Calculated properties

Within DD-r2SCANH with spin-orbit coupling, PdGa5Al3O14 (space group R3) is found to have a theoretical band-gap energy of 2.90 eV.
Within hybrid DFT (HSE06), magnesium metagermanate (MgGeO3) (space group No. 163) is found to have a theoretical band-gap energy of 5.75 eV. When MgGeO3 (Pbca) is measured, the optical gap is 5.68 eV (polycrystal, 295 K, diffuse reflectance).